With GGA-PBEsol, we obtain for Co5Si in Cmmm a formation energy of -0.20 eV/atom.
Calculations on BaScS₂F in P4/mmm with r²SCAN yield a volume of 21.7 Å³/atom.
With r²SCAN, we obtain for Ni₂CuGa in P4/mmm a lattice constant a of 3.668 Å, a lattice constant c of 3.362 Å, a density of 9.199 g/cm³, a mean distance to the nearest neighbour of 2.488 Å, a shortest distance from Ga to its first shell of neighbours of 2.488 Å and a longest distance from Ga to its first shell of neighbours of 2.594 Å.
With GGA-PBEsol, we obtain for Ba₅SrSSe₃Te₂ in Cm a volume of 35.8 Å³/atom.
Calculations on Y₃NiAl₃Ge₂ in P6̄2m with HSE yield a density of states within about 0.2 eV of the Fermi level of 0.404 states/eV per atom.
Calculations on HfNbP₂ in R3m with GGA-PBEsol yield an elastic constant C13 of 147.3 GPa, an elastic constant C33 of 257.0 GPa, an elastic constant C44 of 123.2 GPa, a Drude plasma energy (mean over directions) of 4.201 eV, a Drude plasma energy (in the basal plane) of 3.985 eV and a Drude plasma energy (along c) of 4.604 eV.
With AM05, we obtain for Co6ZnGaSn4 in P6/mmm (on the lattice of Co6ZnGaGe4) a magnetic moment of 0.06 μB/atom.
With GGA-PBEsol, we obtain for BaVNiP₂ in I4̄m2 ((110)-plane biaxial strain: +1.6%) a strain normal to the (110) plane of -0.873 %.
With r²SCAN, we obtain for Sn₃Ge₂C in I4̄m2 (+1% [001] uniaxial strain) a lattice constant a of 4.058 Å, a lattice constant c of 17.60 Å, a density of 5.881 g/cm³, a mean distance to the nearest neighbour of 2.465 Å, a shortest distance from Sn to its first shell of neighbours of 2.337 Å and a longest distance from Sn to its first shell of neighbours of 2.600 Å.
Calculations on ordered Hf₀.₅Zr₀.₅V₅ in C2/m ((001)-plane biaxial strain: -1.6%) with MACE-MPA-0 (machine-learned potential) yield an energy relative to the unstrained cell of 3.521 meV/atom and a mean in-plane stress, positive in tension of -2.366 GPa.
With SevenNet-0 (machine-learned potential), we obtain for Sc₂SnAs in R3̄m a shear modulus (Hill average) of 16.60 GPa, a Young's modulus (Hill average) of 46.43 GPa, an elastic constant C11 of 91.43 GPa, an elastic constant C12 of 65.89 GPa, an elastic constant C13 of 64.01 GPa and an elastic constant C33 of 119.3 GPa.
Calculations on Ir₃Pd₃Ge₂Si in P6̄ with HSE yield a calculated band gap of 0.00 eV.
Calculations on GePbC₃ in R3̄m with rVV10 yield a lowest optical phonon at the zone centre (negative if imaginary) of -126.5 cm⁻¹.
Calculations on Cs₂ZnGeTe₄ in I4̄2m with PET-OMat-S (machine-learned potential) (remark: without LO-TO splitting) yield a highest zone-center phonon of 222 cm-1.
With LC-ωPBE, we obtain for MgO in Fm-3m (+1% uniaxial strain along [111]) a calculated band gap of 12.20 eV. When unstrained MgO (Fm-3m) is measured, the band gap is 7.8 eV.
Calculations on Sc3C in R-3c with r2SCAN+rVV10 (remark: doubtful: it includes the strain energy of another functional's geometry) yield a formation energy of -0.36 eV/atom.
Calculations on La₂AsSe in P4/mmm with r²SCAN yield a resistivity from phonons at 300 K (in the basal plane) of 21.25 μΩ cm, a resistivity from phonons at 300 K (along c) of 20.36 μΩ cm, an electron-phonon coupling constant λ of 0.250 and an electrons' mean free path at 300 K of 10.03 nm.
With HISS, we obtain for Pb3Sn2Se4Te in R3m (remark: doubtful: the cell's symmetry or starting geometry may have kept it from a lower structure) a calculated smallest direct gap of 0.656 eV.
With DFT-LDA, we obtain for Pt₃Au₂Cu in P3̄m1 a calculated band gap of 0.00 eV.
Calculations on TlHSe in Pm with PBE0 yield a calculated smallest direct gap of 2.135 eV.
Calculations on zinc blende CdS in F4̄3m ((110)-plane biaxial strain: -1%) with WC yield an energy relative to the unstrained cell of 1.542 meV/atom and a mean in-plane stress, positive in tension of -0.885 GPa.
With HSE, we obtain for Ti₃NbCN₃ in R3m a calculated band gap of 0.00 eV.
Calculations on CaAl₂Ge₂ in P3̄m1 with r2SCAN+rVV10 yield a volume of 21.3 Å³/atom. Measurements on it find a volume of 21.68 Å³/atom (293 K, diffraction).
Calculations on YScAg in I4mm with GGA-PBEsol yield a bulk modulus of 64 GPa.